Simulation summary

[PBEsol+D3(BJ)] ScGaO3 (R32), under 8 GPa: average volume per atom = 10.1 Å³/atom
[MEAM (force field)] Mn3Fe5 (Cmm2), under 12 GPa: average volume per atom = 11.2 Å³/atom
[r²SCAN] TaTiC (P-3m1): average volume per atom = 13.5 Å³/atom
[WC] vacancy-ordered double perovskite Cs2PtBr6 (Fm-3m): average volume per atom = 31.3 Å³/atom
[LDA] Li2H (P-3m1) (remark: doubtful): average volume per atom = 10.7 Å³/atom
[PBE] ZrWSe2Te2 (P2/m): average volume per atom = 27.2 Å³/atom
[r²SCAN] diamond cubic Sn: average volume per atom = 35.2 Å³/atom [expt.: volume = 34.19 Å³/atom (diffraction)]
[PBE] GdCo5 (P6/mmm): average volume per atom = 13.9 Å³/atom [expt.: volume = 14.12 Å³/atom (diffraction)]
[PBEsol] C54 TiSi2 (Fddd), at 1.5 GPa: average volume per atom = 13.7 Å³/atom [expt.: TiSi2 (Fddd) at ambient pressure: volume = 14.14 Å³/atom (diffraction)]
[PET-MAD-S 1.6 (machine-learned potential)] cubic LaAlO3, biaxial ε∥ = +2%, (001) plane: average volume per atom = 11.1 Å³/atom [expt.: unstrained LaAlO3 (Pm-3m): volume = 11.11 Å³/atom (diffraction)]
[r²SCAN+D3(BJ)] Au (Fm-3m), under uniaxial strain of -0.8% in the [001] direction: average volume per atom = 17.5 Å³/atom [expt.: unstrained Au (Fm-3m): volume = 16.96 Å³/atom (diffraction)]
[PET-OMAD-S (machine-learned potential)] Zr2CN (Imma): average volume per atom = 12.2 Å³/atom